Q: What does DFT (PBE) give for tetragonal ordered Hf₀.₅Zr₀.₅O₂ in P-4m2?
A: The atomic volume is 11.4 Å3/atom.

Q: What does DFT (PBE) give for rhombohedral CsAgF₂ in R-3m?
A: The atomic volume is 20.9 Å3/atom.

Q: What does DFT-LDA give for CdI2-type hafnium diselenide?
A: The atomic volume is 23.2 Å3/atom.

Task: estimate the PET-MAD-S 1.6 (machine-learned potential) result for orthorhombic TiTaAl₆ in Cmmm (+1.5% biaxial strain in the (001) plane).
Answer: atomic volume 16.0 Å3/atom

Q: What does SevenNet-l3i5 (machine-learned potential) give for Sr2ZrHfO6 in P4mm?
A: The atomic volume is 14.6 Å3/atom.

Task: estimate the DFT (PBEsol) result for monoclinic Bi₂CuSn in C2/m (at 0.5 GPa).
Answer: atomic volume 24.8 Å3/atom

Q: What does DFT (PBE) give for rhombohedral Zn₂HfSnO₆ in R3 (+2% biaxial strain in the (0001) plane)?
A: The atomic volume is 12.1 Å3/atom.

Q: What does PBE+U give for trigonal Ba₅Ni₂V₃O₁₄ in P-3m1?
A: The atomic volume is 15.0 Å3/atom.

Task: estimate the DFT (PBEsol) result for tetragonal ordered Hf₀.₅Zr₀.₅N in P4/mmm (at 6 GPa).
Answer: atomic volume 11.3 Å3/atom

Q: What does PET-OMAD-S (machine-learned potential) give for Hf2Zr3O10 in I4/mmm?
A: The atomic volume is 10.7 Å3/atom.

Task: estimate the PET-MAD-S 1.6+D3(BJ) (machine-learned potential) result for Ba3Si4 in P42/mnm.
Answer: atomic volume 30.2 Å3/atom

Q: What does DFT (PBE) give for orthorhombic Li₂NiAs₂ in Cmcm?
A: The atomic volume is 16.8 Å3/atom.

Task: estimate the PBE+U result for LaNi3B4O12 in R32.
Answer: atomic volume 10.5 Å3/atom

Q: What does DFT (PBEsol) give for orthorhombic SrMgHfZrO₆ in Pmm2 (at 4 GPa)?
A: The atomic volume is 13.6 Å3/atom.

Task: estimate the SevenNet-0 (machine-learned potential) result for tetragonal YAgOS in I-4m2.
Answer: atomic volume 18.2 Å3/atom

Task: estimate the MACE-MPA-0+D3(BJ) (machine-learned potential) result for orthorhombic InB₃N₃As in Pmm2 (remark: doubtful: it relaxed to a cell whose proportions differ from the given one's by over 8%).
Answer: atomic volume 12.6 Å3/atom

Task: estimate the DFT (PBEsol) result for monoclinic LuScSi₂O₇ in C2 (-3% biaxial strain in the (001) plane).
Answer: atomic volume 11.5 Å3/atom

Q: What does PBE+D3 give for MgZn2Te3 in Imm2?
A: The atomic volume is 30.2 Å3/atom.

Task: estimate the MACE-MPA-0 (machine-learned potential) result for TiTaAlC in P63mc.
Answer: atomic volume 14.1 Å3/atom

Task: estimate the rVV10 result for trigonal Sc₂Ge₂Se₂S₃ in P3m1 (-1% biaxial strain in the (0001) plane).
Answer: atomic volume 22.3 Å3/atom

Q: What does rigid-ion Morse (force field) give for monoclinic zinc metastannate (ZnSnO₃) in Cm (remark: doubtful: it relaxed to a cell whose proportions differ from the given one's by over 8%)?
A: The atomic volume is 12.2 Å3/atom.

Q: What does PET-OMAD-S+D3(BJ) (machine-learned potential) give for β-lithium aluminum hydride (+1% uniaxial strain along [001])?
A: The atomic volume is 7.9 Å3/atom.
When unstrained LiAlH4 (P21/c) is measured, the volume is 11.47 Å³/atom (diffraction).

Task: estimate the WC result for B2 MgLa in Pm-3m.
Answer: atomic volume 30.0 Å3/atom
Experimentally, MgLa (Pm-3m) has a volume of 31.17 Å³/atom (diffraction).

Task: estimate the rigid-ion Morse (force field) result for orthorhombic ordered Ge₀.₂₅Si₀.₇₅O₂ in Pmmm.
Answer: atomic volume 8.6 Å3/atom

Task: estimate the PBE+D3(BJ) result for trigonal NbWSSe₃ in P3m1.
Answer: atomic volume 19.8 Å3/atom

Q: What does r2SCAN meta-GGA give for Li2AgSbBr6 in Fm-3m?
A: The atomic volume is 33.9 Å3/atom.

Q: What does r2SCAN+D3(BJ) give for rhombohedral yttrium chloride (YCl₃) in R-3 (at 1 GPa)?
A: The atomic volume is 28.0 Å3/atom.
As measured, YCl3 (C2/m) at ambient pressure has a volume of 31.05 Å³/atom (diffraction).

Task: estimate the PET-OMAD-S (machine-learned potential) result for MgCu₂ Laves phase.
Answer: atomic volume 13.9 Å3/atom
As measured, it has a volume of 14.42 Å³/atom (diffraction).

Task: estimate the rev-vdW-DF2 result for trigonal ordered MoS₁.₂₅Se₀.₇₅ in P3m1 (+2% biaxial strain in the (0001) plane).
Answer: atomic volume 19.4 Å3/atom

Q: What does GFN1-xTB (tight binding) give for alpha-silicon nitride?
A: The atomic volume is 11.4 Å3/atom.
Experimentally, Si3N4 (P31c) has a volume of 10.49 Å³/atom (diffraction).

Task: estimate the DFT (PBEsol) result for tetragonal NbOsCo₃Cu₃ in P-4m2.
Answer: atomic volume 12.0 Å3/atom

Task: estimate the DFT (PBE) result for tetragonal Tl₆Sb₅Bi in P-4m2 (-2% uniaxial strain along [100]).
Answer: atomic volume 39.6 Å3/atom